DFT results

monoclinic CsKGe2F6 (Pm, no. 6) was studied in PET-MAD-S 1.6 (machine-learned potential), where its atomic volume equals 20.0 Å³/atom.
Sn4Si3Ge3 (Cm) was studied in r2SCAN, where its atomic volume equals 26.3 Å³/atom.
orthorhombic CuNi3Al4 (Cmmm, no. 65) was studied in r2SCAN, where its atomic volume equals 12.0 Å³/atom.
Within r2SCAN, monoclinic Zr4V3CrGe4 (C2/m, no. 12) (under 15 GPa pressure) is found to have an atomic volume of 15.4 Å³/atom.
Within HSE06, MgCd7C4 (P-43m) is found to have an atomic volume of 16.0 Å³/atom.
Within SevenNet-0 (machine-learned potential), cubic CuAu3Sn4Sb4 (P-43m, no. 215) is found to have an atomic volume of 26.0 Å³/atom.
orthorhombic BaSe3 (Cmcm, no. 63) was studied in HSE06, where its atomic volume equals 34.4 Å³/atom. As measured, BaSe3 (P-421m) has a volume of 28.15 Å³/atom (diffraction).
tetragonal LaHfRh2 (P4/mmm, no. 123) was studied in SG4, where its atomic volume equals 19.2 Å³/atom.
cubic LaYCd2 (Fm-3m, no. 225) was studied in PBEsol, where its atomic volume equals 27.1 Å³/atom.
BaSr3Br4I4 (I4mm) was studied in PET-OMat-S (machine-learned potential), where its atomic volume equals 37.0 Å³/atom.
tetragonal Sc2Te (I4/mmm, no. 139) was studied in LDA, where its atomic volume equals 21.2 Å³/atom.
Within r2SCAN, Mg4RhAg (P4/mmm) (at 3 GPa) is found to have an atomic volume of 17.2 Å³/atom.
Within rMS-RPBEl, tetragonal Ti2NiB2 (P4/mbm, no. 127) is found to have an atomic volume of 10.5 Å³/atom.
Within HSE06, monoclinic HfZr2TiN2 (Pm, no. 6) is found to have an atomic volume of 14.8 Å³/atom.
Within rVV10, triclinic ScAsS4 (P-1, no. 2) is found to have an atomic volume of 23.0 Å³/atom.
orthorhombic Ba2Ru2RhAuB4 (C222, no. 21) was studied in vdW-DF3-opt2, where its atomic volume equals 17.7 Å³/atom.